Simulation summary

compound & space group & case & theory & volume [Å³/atom] & measured \\
\hline
FeNi2Au & R-3m & - & EAM (force field) & 12.9 & - \\
In$_2$Zn$_2$MgSr & P$\bar{3}$m1 & - & MS1 & 23.7 & - \\
D03 triiron aluminide & - & +1.5% [110] uniaxial strain & PET-OMat-S (machine-learned potential) & 11.8 & - \\
TeSO$_4$ & C2/c & at 8 gigapascals & HSE06+D3 & 14.0 & - \\
LiRbGeF$_6$ & P312 & biaxially strained by +3% in the (11$\bar{2}$0) plane & PBEsol & 16.0 & - \\
WOBr3 & C2/m & - & rev-vdW-DF2 & 25.1 & - \\
Ag$_3$Pt & Pm$\bar{3}$m & - & HSE12+SOC & 16.8 & - \\
NbTiSc$_2$Ge$_2$ & P$\bar{4}$m2 & biaxially strained by -3% in the (001) plane & r2SCAN & 18.0 & - \\
GaMg$_2$SbN$_4$ & Pm & - & HSE06 & 12.9 & - \\
UIrGa5 & P4/mmm & +1.5% uniaxial strain along [100] & r2SCAN & 17.9 & unstrained UIrGa5 (P4/mmm): volume 17.96 Å³/atom (diffraction) \\
LaTiNi2Ge2 & P-3m1 & +2% biaxial strain in the (0001) plane & PBEsol & 17.3 & - \\
SiTe2 & Pa-3 & -0.8% uniaxial strain along [111] & HISS & 25.0 & - \\
ZnAg$_4$Hf & F$\bar{4}$3m & - & PBEsol & 17.6 & - \\
PtNbSTe$_3$ & P3m1 & - & rVV10 & 26.3 & - \\
ordered Sn$_{0.4}$Ge$_{0.6}$Se$_{0.4}$Te$_{0.6}$ & Imm2 & - & PBEsol & 26.4 & - \\
LaCuSn2 & Cmcm & - & r2SCAN & 24.5 & - \\
ordered MgZr$_{0.5}$Ti$_{0.5}$O$_3$ & R3 & biaxially strained by +2.4% in the (11$\bar{2}$0) plane & PBEsol & 11.1 & - \\
NiPdSi & P4/nmm & - & r2SCAN & 13.8 & - \\
W$_2$Ta$_5$ & I4/mmm & - & PBEsol & 17.0 & - \\
Y2CuO4 & I4/mmm & - & r2SCAN & 12.3 & - \\
Ga$_2$In$_3$Sc$_2$N$_7$ & I4mm & at 4 gigapascals & PET-OMat-S (machine-learned potential) & 11.6 & - \\
B$_4$BiAsSb$_2$ & Amm2 & biaxially strained by -1.6% in the (001) plane & PBEsol & 16.9 & - \\
Hf$_5$C$_4$O & R$\bar{3}$m & -2% [11$\bar{2}$0] uniaxial strain & PBEsol & 12.0 & - \\
Hf2GeSiO8 & P-4m2 & +0.5% biaxial strain in the (001) plane & PBEsol & 11.8 & - \\